Calculated properties

Rb2AuAgSe2 (C2/m)
functional: DFT (PBEsol)
K0: 15 GPa

HfVS2Se2 (P2/m)
functional: MS0
net magnetization: 0.19 μ_B/atom

TaZn5 (P-62m)
functional: DFT (r2SCAN)
ρλ figure of merit for c-axis transport: 21.26 10⁻¹⁶ Ω m²

Mg3ZnGe2O8 (R-3m)
functional: DD-RSH-CAM+SOC
calculated energy band gap: 6.54 eV

AgSnF6 (P-1), +3% biaxial strain in the (001) plane
functional: DFT (LDA)
average volume per atom: 13.3 Å³/atom
expt.: unstrained AgSnF6 (P-1): volume 14.73 Å³/atom (diffraction)

FeBiO4 (Cmmm)
functional: DFT (r2SCAN)
net magnetization: 0.82 μ_B/atom

Al3Ga2PAs4 (Imm2), at 2 GPa
functional: N12
lowest zone-center optical phonon frequency (negative if imaginary): 62.13 1/cm

Ge3Si (Pmma), +3% biaxial strain in the (010) plane
functional: DFT (LDA)
lowest zone-center optical phonon frequency (negative if imaginary): 73.22 1/cm

BaCaIrAgN (Imma)
functional: DFT (PBEsol)
D(E) averaged from about 0.4 eV below to about 0.4 eV above EF: 0.375 states/eV per atom
G_VRH: 37.14 GPa
Hill-averaged Young's modulus: 95.48 GPa
highest zone-center phonon frequency of the computed cell: 880.1 1/cm
energy of mixing ΔE_mix (reference states: Ba2IrAgN and Ca2IrAgN, both in space group P4/mmm): 57.94 meV/atom
Voigt-Reuss-Hill Poisson ratio ν_VRH: 0.285

Mg4STe3 (Cm), -1% biaxial strain in the (001) plane
functional: rMS-RPBEl
average volume per atom: 31.4 Å³/atom

ZrS3 (zirconium trisulfide) (P2_1/m)
functional: ωB97X
calculated energy band gap: 6.68 eV
expt.: optical gap 2.17 eV (monoclinic, single crystal, optical transmission)

LaAuGa6 (P4/mmm)
functional: hybrid DFT (HSE06)
D(E) averaged from about 0.2 eV below to about 0.2 eV above EF: 0.189 states/eV per atom